DFT results

Within PBE, cubic AlRhVHf (F-43m) is found to have a cell volume per atom of 16.1 Å^3/atom.

orthorhombic SnAg2K2Te4 (Ibam) was studied in r2SCAN, where its cell volume per atom equals 34.5 Å^3/atom.

Within r2SCAN+U, monoclinic TiFeO3 (Cc) is found to have a cell volume per atom of 10.7 Å^3/atom. Measurements on TiFeO3 (R-3) find a volume of 10.53 Å³/atom (diffraction).

Within r2SCAN, hexagonal TaU2C3 (P6_3/mmc) is found to have a cell volume per atom of 13.5 Å^3/atom.

tetragonal YLi2Si2 (I4/mmm) was studied in PBE, where its cell volume per atom equals 17.9 Å^3/atom.

orthorhombic ordered RbI0.6Br0.2Cl0.2 (Imm2) was studied in r2SCAN+rVV10, where its cell volume per atom equals 44.1 Å^3/atom.

Within r2SCAN+U, tetragonal V2Mn15O20 (P-4) is found to have a cell volume per atom of 14.0 Å^3/atom.

Within r2SCAN+rVV10, Cs2CrI4 (Cmce) is found to have a cell volume per atom of 43.9 Å^3/atom.

Within r2SCAN, orthorhombic AgNaO2 (Cmme) is found to have a cell volume per atom of 13.4 Å^3/atom.

Within r2SCAN, orthorhombic AlSrSbTe4 (Pnma) is found to have a cell volume per atom of 39.2 Å^3/atom.

triclinic As8S14 (P-1) was studied in r2SCAN+D4, where its cell volume per atom equals 24.7 Å^3/atom.

tetragonal AuNaCs2F6 (P4/mmm) was studied in r2SCAN+rVV10, where its cell volume per atom equals 17.8 Å^3/atom.